Simulation summary

rVV10 run on CsCl-type AgLa finished: elastic constant C33 = 62.9 GPa, elastic constant C44 = 21.7 GPa, elastic constant C66 = 21.7 GPa [experiment: C44 = 20.9 GPa (270 K, elastic constant measurement)]
LAK run on calcite-type zinc carbonate finished: isotropic shear modulus = 58.2 GPa, isotropic Young's modulus = 153 GPa, isotropic Poisson's ratio = 0.316, elastic constant C11 = 265 GPa, elastic constant C12 = 120 GPa, elastic constant C13 = 86.5 GPa